We ran r2SCAN+D3(BJ) on C6H12Se2 [P-1] (at 2 GPa) and found that its volume is 9.0 Å³/atom.
When Ta2NbMo3 [I4/mmm, No. 139] ((001)-plane biaxial strain: -0.75%) is calculated with mTASK, the calculated band gap is 0.00 eV.
When PtAg3 [Pm-3m, No. 221] is calculated with HSE, the longitudinal speed of sound in a polycrystal is 3.714 km/s, the transverse speed of sound in a polycrystal is 1.761 km/s and the elastic Debye temperature is 230.2 K.
We ran r2SCAN+rVV10 on Sn3Ge3Cl16 [P1] (+1.5% uniaxial strain along [100]) and found that its lattice constant a is 6.424 Å, its lattice constant b is 6.946 Å, its lattice constant c is 13.10 Å, its density is 3.286 g/cm³, its mean distance to the nearest neighbour is 2.357 Å and its shortest distance from Ge to its first shell of neighbours is 2.189 Å.
When MgCd2Cl6 [C2/m, No. 12] is calculated with rVV10, the lowest optical phonon at the zone centre (negative if imaginary) is 37.91 cm⁻¹.
When YTiNO2 [I212121, No. 24] is calculated with r²SCAN, the hole mass (harmonic mean over directions) is 0.910 m_e.
When Ca4RhGa3 [Pmm2, No. 25] is calculated with SevenNet-l3i5 (machine-learned potential), the volume is 25.9 Å³/atom.
We ran GGA-PBEsol on Rh4Ni [R-3m, No. 166] and found that its bulk modulus is 278 GPa.
When Ag5F4I [I4/m] (+0.75% biaxial strain in the (001) plane) is calculated with PBEsol+D3(BJ), the calculated smallest direct gap is 0.692 eV.
When Ti3TaAl2N2 [P-3m1, No. 164] (0% unlike-species pairs, P-3m1 ordering) is calculated with r²SCAN, the density of states within about 0.4 eV of the Fermi level is 0.369 states/eV per atom and the energy relative to the P3m1 order is 8.332 meV/atom.
When AlGaNb2O8 [Cm, No. 8] (+1% axial strain in the [001] direction) is calculated with GGA-PBEsol (remark: doubtful), the hole mass (harmonic mean over directions) is 2.633 m_e.
When TiMoCo6 [P-6m2, No. 187] is calculated with SevenNet-l3i5 (machine-learned potential), the volume is 11.5 Å³/atom.
When Cd3Hg2ZnTe6 [Cm] is calculated with GGA-PBEsol (remark: doubtful: the gap is so narrow that the bands may be inverted), the hole mass (harmonic mean over directions) is 0.062 m_e.
When RuAl5 [P4/mmm, No. 123] is calculated with HSE (remark: doubtful), the density of states within about 0.2 eV of the Fermi level is 0.219 states/eV per atom.
When SiSb4Te7 [P-3m1] is calculated with evGW@r2SCAN (remark: doubtful), the calculated smallest direct gap is 0.427 eV.
We ran GGA-PBEsol on NaCdBr3 [R-3, No. 148] (remark: without LO-TO splitting) and found that its highest zone-center phonon frequency is 162 cm-1.
We ran vdW-DF-cx on LuAuSi [P-6m2, No. 187] (+1.5% axial strain in the [0001] direction) and found that its density of states within about 0.2 eV of the Fermi level is 0.302 states/eV per atom.
When C3H5P3O8 [Cmc21, No. 36] is calculated with rVV10, the formation energy is -1.11 eV/atom.
We ran r2SCAN+D3(BJ) on ZrSnS2Se2 [Cm, No. 8] and found that its formation energy is -1.06 eV/atom.
When MgZnGa2Al2O8 [Imm2, No. 44] ((001)-plane biaxial strain: -0.5%) is calculated with r²SCAN, the calculated smallest direct gap is 4.310 eV.
We ran MS2 on CaIn2GeCl6 [R3] and found that its calculated band gap is 3.68 eV.
When C6H8N2 [P21/c, No. 14] (under 3 GPa pressure) is calculated with r2SCAN+D3(BJ), the calculated band gap is 2.54 eV.
We ran r2SCAN+rVV10 on C4H8N2S2 [C2/c, No. 15] (under 2 GPa pressure) and found that its mean electron effective mass is 1.17 m_e.
We ran MS-B86bl on L21 MnFe2Si ((001)-plane biaxial strain: -1.5%) and found that its net magnetic moment is 0.75 μB/atom. In experiments on unstrained MnFe2Si (Fm-3m), the saturation moment per atom is 0.625 μB (isothermal magnetization at 100 K).